Compound  Space group  System  experimental value  Method  Result
rhombohedral CdSnS3  #148  -  -  MACE-MPA-0+D3(BJ) (machine-learned potential)  Hill-averaged shear modulus GH 17.27 GPa; Hill-averaged Young's modulus 47.86 GPa; elastic constant C11 118.0 GPa; elastic constant C12 69.31 GPa; elastic constant C13 43.55 GPa; elastic constant C33 91.86 GPa
HfNiSi2  P4/nmm  -  -  r²SCAN  N(E) within ~0.2 eV of EF 0.555 states/eV per atom
trigonal Ti3TeO5  #157  -  -  HSE06+D3  ρ 3.881 g/cm3; mean NN distance 2.039 angstrom; lattice parameter along the a axis 5.332 angstrom; unit-cell parameter c 6.104 angstrom; mean distance between the tellurium site and the 3 closest atoms 2.768 angstrom
PbBeZn2S4  P3m1  -  -  r2SCAN+D3(BJ)  volume per atom 20.7 Å³ per atom
pyrite-type MgSe2  -  -  -  HSE06  theoretical minimum direct energy gap 2.891 eV
orthorhombic V2CuRuNi2Ga2  #21  -  -  PBEsol  heat of formation -0.25 eV atom⁻¹
trigonal AgAlTe2  #156  -  AgAlTe2 (I-42d): volume 29.31 Å³/atom (diffraction)  HSE06  volume per atom 26.9 Å³ per atom
orthorhombic GaAl3N3P  #38  P = 6 GPa  -  vdW-DF3-opt2  theoretical band gap Eg 0.00 eV
trigonal In4Ga2P3As3  #156  -  -  AM05  heat of formation -0.23 eV atom⁻¹
cubic Ir3Rh  #221  -  -  r2SCAN+SOC  N(E) within ~0.2 eV of EF 1.000 states/eV per atom
tetragonal LiYOS  #129  -  -  r²SCAN  volume per atom 15.6 Å³ per atom
trigonal AlSiCN  #156  -  -  HSE06  theoretical band gap Eg 4.44 eV
orthorhombic AuAgIn3Sn  #25  P = 4.5 GPa  -  r²SCAN  distance from silver to the furthest atom in its first coordination sphere 2.820 angstrom; relative volume variation -5.814 %
Ca6Se3O2  C2/m  +1% biaxial strain in the (001) plane  -  PBEsol  elastic strain energy 1.559 meV per atom; average of the two in-plane principal stresses (tension taken as positive) 1.122 GPa
tetragonal ZrNiCuSi2  #119  -  -  HSE06  N(E) within ~0.2 eV of EF 0.194 states/eV per atom
tetragonal ordered ZrTiSi0.75Ge0.25  #107  -  -  r2SCAN+D3(BJ)  heat of formation -0.85 eV atom⁻¹